First-principles data

crystal  symmetry  system  method  result  lab value
In2ScN3  No. 164  -  PET-OMat-S (machine-learned potential)  arithmetic mean of the Voigt and Reuss shear moduli 95.92 GPa; E_VRH 242.6 GPa; elastic stiffness c11 327.7 GPa; elastic stiffness c12 107.6 GPa; elastic stiffness c13 89.17 GPa; elastic stiffness c33 318.9 GPa  -
rock-salt lead(II) telluride  -  -  PBEsol  arithmetic mean of the Voigt and Reuss shear moduli 27.55 GPa; E_VRH 68.67 GPa; elastic stiffness c11 126.7 GPa; elastic stiffness c12 4.36 GPa; elastic stiffness c44 15.08 GPa  shear modulus 22 GPa (cubic, polycrystal, 293 K, isotropic average from single-crystal data), Young's modulus 58 GPa, C11 107.95 GPa (single crystal, 303.2 K), C12 7.7 GPa (300 K), C44 13.43 GPa (single crystal, 303.2 K)
ordered Sr0.5Ca0.5S  No. 123  -  LDA  arithmetic mean of the Voigt and Reuss shear moduli 40.31 GPa; E_VRH 99.53 GPa; highest zone-center phonon frequency of the computed cell 262.4 1/cm; VRH Poisson's ratio 0.234; vL (polycrystal) 5.888 km/s; polycrystalline transverse sound velocity 3.467 km/s  -
YCo2Si2  I4/mmm  -  PET-OMAD-S (machine-learned potential)  arithmetic mean of the Voigt and Reuss shear moduli 99.35 GPa; E_VRH 243.7 GPa; elastic stiffness c11 260.3 GPa; elastic stiffness c12 100.5 GPa; elastic stiffness c13 94.24 GPa; elastic stiffness c33 240.4 GPa  -
Li (lithium metal)  No. 225  -  PET-OMAD-S (machine-learned potential)  arithmetic mean of the Voigt and Reuss shear moduli 6.42 GPa; E_VRH 16.61 GPa; elastic stiffness c11 17.17 GPa; elastic stiffness c12 11.54 GPa; elastic stiffness c44 11.03 GPa; highest zone-center phonon frequency of the computed cell 341.9 1/cm  Li (β (bcc, A2), Im-3m): shear modulus 4.2 GPa, Young's modulus 11.4 GPa
HgAl2Te4  No. 82  -  PET-OMAD-S (machine-learned potential)  arithmetic mean of the Voigt and Reuss shear moduli 17.55 GPa; E_VRH 43.75 GPa; elastic stiffness c11 42.00 GPa; elastic stiffness c12 17.55 GPa; elastic stiffness c13 23.72 GPa; elastic stiffness c33 47.23 GPa  -
cubic strontium chloride  -  -  PBEsol  arithmetic mean of the Voigt and Reuss shear moduli 14.94 GPa; E_VRH 39.64 GPa; elastic stiffness c11 72.86 GPa; elastic stiffness c12 20.88 GPa; elastic stiffness c44 10.13 GPa; highest zone-center phonon frequency of the computed cell 207.6 1/cm  shear modulus 14.41 GPa (fluorite, single crystal, 298 K, isotropic Hill average from single-crystal elastic constants, Brillouin scattering), C11 70.2 GPa (195 K, ultrasonic pulse echo), C12 16.4 GPa, C44 9.45 GPa (fluorite, single crystal, 300 K, ultrasonic)
β-mercuric sulfide  No. 216  -  PBEsol  arithmetic mean of the Voigt and Reuss shear moduli 15.98 GPa; E_VRH 44.04 GPa; elastic stiffness c11 71.52 GPa; elastic stiffness c12 54.63 GPa; elastic stiffness c44 24.46 GPa; highest zone-center phonon frequency of the computed cell 271.1 1/cm  C11 81.3 GPa (β, 300 K), C12 62.2 GPa (β, 300 K), C44 26.4 GPa (β, 300 K)
ordered Hg0.5Zn0.5Te  No. 115  -  PET-OMAD-S (machine-learned potential)  arithmetic mean of the Voigt and Reuss shear moduli 16.50 GPa; E_VRH 44.07 GPa; elastic stiffness c11 71.12 GPa; elastic stiffness c12 24.22 GPa; elastic stiffness c13 38.63 GPa; elastic stiffness c33 57.31 GPa  -
Ti2NbRu3  No. 123  -  PET-OMAD-S (machine-learned potential)  arithmetic mean of the Voigt and Reuss shear moduli 86.64 GPa; E_VRH 229.4 GPa; elastic stiffness c11 343.0 GPa; elastic stiffness c12 124.1 GPa; elastic stiffness c13 171.4 GPa; elastic stiffness c33 339.1 GPa  -
LiBO2 (lithium metaborate)  No. 122  (001) in-plane biaxial strain of +0.75%  PBEsol  arithmetic mean of the Voigt and Reuss shear moduli 113.0 GPa; E_VRH 274.2 GPa; elastic stiffness c11 324.8 GPa; elastic stiffness c12 34.24 GPa; elastic stiffness c13 124.1 GPa  -
Ca2Sb  I4/mmm  -  PBEsol  arithmetic mean of the Voigt and Reuss shear moduli 27.97 GPa; E_VRH 67.24 GPa; elastic stiffness c11 66.56 GPa; elastic stiffness c12 18.34 GPa; elastic stiffness c13 19.22 GPa; elastic stiffness c33 96.97 GPa  -
ScAlP2  No. 115  -  PET-MAD-S 1.6 (machine-learned potential)  arithmetic mean of the Voigt and Reuss shear moduli 17.07 GPa; E_VRH 47.62 GPa; elastic stiffness c11 120.9 GPa; elastic stiffness c12 36.63 GPa; elastic stiffness c13 62.32 GPa; elastic stiffness c33 118.5 GPa  -
Na4I3F  Pm-3m  -  PBEsol  arithmetic mean of the Voigt and Reuss shear moduli 10.09 GPa; E_VRH 25.63 GPa; highest zone-center phonon frequency of the computed cell 174.9 1/cm; VRH Poisson's ratio 0.270; vL (polycrystal) 3.042 km/s; polycrystalline transverse sound velocity 1.709 km/s  -
Ba2MgWSe6  Fm-3m  -  PET-MAD-S 1.6 (machine-learned potential)  arithmetic mean of the Voigt and Reuss shear moduli 25.03 GPa; E_VRH 65.67 GPa; elastic stiffness c11 96.90 GPa; elastic stiffness c12 38.86 GPa; elastic stiffness c44 22.67 GPa; VRH Poisson's ratio 0.312  -
InAl2NAs2  No. 119  -  PBEsol  arithmetic mean of the Voigt and Reuss shear moduli 35.29 GPa; E_VRH 93.05 GPa; elastic stiffness c11 148.3 GPa; elastic stiffness c12 71.83 GPa; elastic stiffness c13 65.75 GPa; elastic stiffness c33 92.58 GPa  -
brucite MgH2O2  -  shear strain of +2.4% between the [11-20] and [1-100] directions  PBE+D3(BJ)  arithmetic mean of the Voigt and Reuss shear moduli 42.40 GPa; E_VRH 101.7 GPa; E(ε) − E(0) 0.839 meV/atom; shear stress component 1.411 GPa; VRH Poisson's ratio 0.199  unstrained MgH2O2 (P-3m1): shear modulus 35.8 GPa (Brillouin elastic constants)
TiMo2Pt  No. 131  -  PET-MAD-S 1.6 (machine-learned potential)  arithmetic mean of the Voigt and Reuss shear moduli 73.28 GPa; E_VRH 196.5 GPa; elastic stiffness c11 349.2 GPa; elastic stiffness c12 134.2 GPa; elastic stiffness c13 146.7 GPa; elastic stiffness c33 301.2 GPa  -
CsRb2Cl3  P-3m1  -  PET-OMAD-S (machine-learned potential)  arithmetic mean of the Voigt and Reuss shear moduli 10.37 GPa; E_VRH 26.31 GPa; highest zone-center phonon frequency of the computed cell 125.9 1/cm; formation energy referenced to the Pm-3m phases of CsCl and RbCl 6.587 meV/atom; VRH Poisson's ratio 0.268; vL (polycrystal) 2.986 km/s  -
Ga2BAs2Sb  No. 119  -  MACE-MPA-0 (machine-learned potential)  arithmetic mean of the Voigt and Reuss shear moduli 25.71 GPa; E_VRH 68.07 GPa; elastic stiffness c11 88.76 GPa; elastic stiffness c12 35.01 GPa; elastic stiffness c13 59.87 GPa; elastic stiffness c33 114.4 GPa  -
LiZnP (lithium zinc phosphide)  No. 216  at 3 GPa  PBEsol  arithmetic mean of the Voigt and Reuss shear moduli 59.72 GPa; E_VRH 144.6 GPa; elastic stiffness c11 151.4 GPa; elastic stiffness c12 49.35 GPa; elastic stiffness c44 66.35 GPa  -
Co2RhAl3  No. 164  -  PBEsol  arithmetic mean of the Voigt and Reuss shear moduli 114.5 GPa; E_VRH 288.2 GPa; highest zone-center phonon frequency of the computed cell 376.1 1/cm; formation energy referenced to the Pm-3m phases of CoAl and RhAl 22.78 meV/atom; VRH Poisson's ratio 0.259; vL (polycrystal) 7.092 km/s  -
diamond (carbon)  -  at 12 GPa  PBE  arithmetic mean of the Voigt and Reuss shear moduli 544.9 GPa; E_VRH 1184 GPa; elastic stiffness c11 1113 GPa; elastic stiffness c12 158.6 GPa; elastic stiffness c44 595.5 GPa  C (cubic, Fd-3m) at ambient pressure: C12 125.2 GPa (298 K); C (diamond, Fd-3m) at ambient pressure: shear modulus 535 GPa, Young's modulus 1100 GPa, C11 1040 GPa (single crystal, 298 K), C44 576 GPa (single crystal, 298 K, adiabatic)
Li2AgPb  No. 216  -  PET-OMAD-S (machine-learned potential)  arithmetic mean of the Voigt and Reuss shear moduli 15.52 GPa; E_VRH 41.66 GPa; elastic stiffness c11 49.04 GPa; elastic stiffness c12 41.53 GPa; elastic stiffness c44 35.70 GPa; VRH Poisson's ratio 0.342  -